First-principles data

As measured, SiO2 (amorphous) has a transverse speed of sound of 3.75 km/s (approximate). As measured, SiO2 (amorphous, vitreous) has a Poisson's ratio of 0.17 (298 K). As measured, SiO2 (quartz, P3121) has a longitudinal speed of sound of 5.73 km/s (single crystal, 293 K). As measured, SiO2 (α, P3121) has a Debye temperature of 572 K (calorimetric, from low-temperature specific heat). With PBEsol, we obtain for beta-cristobalite silica in I-42d an elastic stiffness c33 of 82.22 GPa, an elastic stiffness c44 of 19.82 GPa, a VRH Poisson's ratio of 0.044, a longitudinal sound speed in the polycrystalline material of 5.235 km s⁻¹, a polycrystalline transverse sound velocity of 3.616 km s⁻¹ and a Debye temperature ΘD from the average sound velocity of 471.5 K.
With PBEsol, we obtain for RaCrS2 in P4/nmm (FM) a heat of formation of -1.3 eV/atom.
Calculations on Sr2ScTaO6 in P4/mmm (on the lattice of Ba2ScTaO6) with PBEsol (remark: doubtful) yield a harmonic mean of the directional hole effective masses of 1.462 m₀.
As measured, CO2 (alpha-CO2 (cubic), Pa-3) has a highest zone-centre phonon of 2344 cm⁻¹ (film, 65 K, infrared transmission spectroscopy). Calculations on carbon dioxide in P42/mnm (under 1.5 GPa) with rVV10 (remark: without LO-TO splitting) yield a maximum zone-center phonon frequency (no LO-TO splitting) of 2278 cm⁻¹.
Calculations on HfWMn4 in P-3m1 with r2SCAN yield a bulk modulus K of 266 GPa.
With HSEsol, we obtain for Fe13Ge3 in Pm-3m (-1.5% uniaxial strain parallel to [110]) a theoretical VBM–CBM gap of 0.0 eV.
With HSE06, we obtain for HfNi2Ru4Zn in Amm2 a theoretical VBM–CBM gap of 0.0 eV.
Calculations on CoNi2In in I-4m2 with SevenNet-l3i5 (machine-learned potential) (remark: doubtful: it relaxed to a cell whose proportions differ from the given one's by over 8%) yield a bulk modulus K of 150 GPa.
Calculations on Mg2CdI6 in C2/m with r²SCAN+D3(BJ) yield a heat of formation of -1.3 eV/atom.
Calculations on RuPt4NiSi4 in Amm2 (+0.5% uniaxial strain parallel to [100]) with N12 yield a density of states within about 0.2 eV of the Fermi energy of 0.479 states/eV per atom.
With r²SCAN+rVV10, we obtain for Nb2WReTe8 in Pmm2 a bulk modulus K of 39 GPa.
Calculations on Nb2PtNi3 in Pmm2 with r2SCAN yield a volume of 14 Å^3/atom.